Crystal  Space group  Method  Average volume per atom [Å³ per atom]  experimental value
orthorhombic CdAs2  C2221, No. 20  r2SCAN  28.1  -
orthorhombic CdHg2  Pnnm, No. 58  r2SCAN  24.1  -
CuInAs2Se6  P31c  r2SCAN  26.6  -
hexagonal WFeN2  P63/mmc, No. 194  r2SCAN  9.8  -
orthorhombic BeSiP2  Pmc21, No. 26  r2SCAN  16.7  -
LiNiPdSb  P4/nmm  r2SCAN  14.4  -
V4Be2C5  R-3m  r2SCAN  8.4  -
tetragonal SnMgTl2Se4  I-42m, No. 121  r2SCAN+rVV10  27.5  -
hexagonal MoO2F  P63/m, No. 176  r2SCAN+U  15.7  -
orthorhombic ordered Ge0.5Si0.5O2  Cmmm, No. 65  HSE06  8.5  -
hexagonal ZrInY2N2  P63/mmc, No. 194  PBEsol  17.2  -
hexagonal ZrN  P63/mmc, No. 194  r2SCAN  12.3  ZrN (Fm-3m): volume = 11.99 Å³/atom (diffraction)
Y4Mg3In14Sn3N24  P3  r2SCAN  15.0  -
monoclinic ZrAl4ZnN6  Cm, No. 8  r2SCAN  11.4  -
orthorhombic NbTe5  Cmcm, No. 63  vdW-DF-cx  30.0  -
monoclinic BaS9  C2, No. 5  r2SCAN  29.8  -
monoclinic AlHgCaNaS4  Pc, No. 7  PBEsol  21.9  -
K2LiVO4  P21/c  PBEsol  15.9  K2LiVO4 (C2/m): volume = 15.24 Å³/atom (diffraction)
orthorhombic InCd2AsS2  Cmc21, No. 36  HSE06  26.6  -
Cs3AlO3  C2/m  r2SCAN  22.8  -
tetragonal InAgMg2  P4/mmm, No. 123  r2SCAN  20.3  -
tetragonal GaO  I4/mmm, No. 139  r2SCAN  13.6  -
LiSc2MgTi2B12  P6mm  r2SCAN  9.2  -
SrIF5  Cm  PBE0  15.4  -
rhombohedral Zr5C4O  R-3m, No. 166  r2SCAN  12.9  -
Na6Ti7O14  R-3  r2SCAN  10.9  -
cubic CdSeS  P213, No. 198  r2SCAN+rVV10  22.6  -
monoclinic ScTeS  C2/m, No. 12  r2SCAN  27.5  -
rhombohedral Zr2MgB4C  R-3m, No. 166  r2SCAN  10.9  -
hexagonal Mn2Ta  P63/mmc, No. 194  r2SCAN+rVV10  14.0  volume = 13.26 Å³/atom (diffraction)
KCuO  Cmcm  r2SCAN  21.2  KCuO (I-4m2): volume = 19.82 Å³/atom (diffraction)
delta-GeS2  -  r2SCAN+rVV10  23.9  GeS2 (I-42d): volume = 22.88 Å³/atom (diffraction)